| Compound | Symmetry | Case | measured | Theory | Remark | Result |
|---|---|---|---|---|---|---|
| B2 ruthenium aluminide | #221 | uniaxial [001] strain of -1.6% | - | DFT (PBEsol) | without LO-TO splitting | highest zone-center phonon frequency 328 cm⁻¹ |
| Ni3Fe | #139 | -2.4% biaxial strain parallel to (001) | unstrained Ni3Fe (Pm-3m): ordered moment 3 μB (for Fe, ordered alloy, approximate value, neutron scattering) | DFT (PBEsol) | - | density of states within about 0.2 eV of the Fermi level 0.989 states/eV per atom; mean Fermi velocity 2.408 10⁵ m/s; spin polarisation near the Fermi level -66.88 %; largest spin moment on one atom 2.717 μB; energy relative to the unstrained cell 12.19 meV/atom; mean in-plane stress, positive in tension -7.943 GPa |
| rutile TiO2 | P42/mnm | +3% biaxial strain in the (110) plane | unstrained TiO2 (rutile, P42/mnm): smallest direct gap 3.2 eV | vdW-DF2 | - | calculated smallest direct gap 1.572 eV |
| Na6Cl5Br | Cmmm | - | - | SevenNet-l3i5 (machine-learned potential) | - | lowest optical phonon at the zone centre (negative if imaginary) 61.69 cm⁻¹ |
| Mn2CoNiAs2 | R3m | at 6 GPa | - | DFT (PBEsol) | - | lattice constant a 3.835 Å; lattice constant c 18.86 Å; density 7.824 g/cm³; mean distance to the nearest neighbour 2.341 Å; mean distance from the As site to its 4 nearest neighbours 2.352 Å |
| tetragonal strontium zirconate | - | - | - | hybrid DFT (HSE06) | - | calculated band gap 5.16 eV |
| MgSc2Al | #225 | - | - | MACE-MPA-0 (machine-learned potential) | - | volume 21.1 Å³ per atom |
| PdPTe | #8 | uniaxial [100] strain of +1% | - | DFT (LDA) | - | longest distance from Te to its first shell of neighbours 2.772 Å; mean transverse strain -0.397 % |
| gallium selenide | #12 | - | GaSe (ε, P-6m2): highest zone-centre phonon 307.8 cm⁻¹ (298 K, A1' mode, Raman) | r²SCAN+D3(BJ) | without LO-TO splitting | highest zone-center phonon frequency 309 cm⁻¹ |
| Ta5MoN6 | #187 | - | - | DFT (r2SCAN) | - | lattice constant a 2.936 Å; lattice constant c 17.22 Å; density 14.01 g/cm³; mean distance to the nearest neighbour 2.218 Å; shortest distance from Mo to its first shell of neighbours 2.204 Å; longest distance from Mo to its first shell of neighbours 2.204 Å |
| GeSc4Te7 | P-3m1 | - | - | rev-vdW-DF2 | - | volume 29.2 Å³ per atom |
| Ga6P5As | P3m1 | +2% biaxial strain in the (0001) plane | - | revPBE | - | energy relative to the unstrained cell 8.642 meV/atom; mean in-plane stress, positive in tension 3.021 GPa |
| KYPdO3 | Imm2 | - | - | DFT (PBEsol) | - | mean electron effective mass 0.47 electron masses |
| WMoS4 | R3m | +3% biaxial strain in the (0001) plane | - | PBE+D3(BJ) | - | lattice constant a 3.249 Å; lattice constant c 35.53 Å; density 6.259 g/cm³; mean distance to the nearest neighbour 2.424 Å; shortest distance from S to its first shell of neighbours 2.421 Å; longest distance from S to its first shell of neighbours 2.428 Å |
| KLi2AsO4 | #121 | - | - | SevenNet-l3i5 (machine-learned potential) | without LO-TO splitting | highest zone-center phonon frequency 748 cm⁻¹ |
| HfO2 | P42/nmc | +2% biaxial strain in the (001) plane | unstrained HfO2 (monoclinic, P21/c): smallest direct gap 5.61 eV (powder, 300 K, diffuse reflectance) | GW (G0W0@PBE) | - | calculated smallest direct gap 5.800 eV |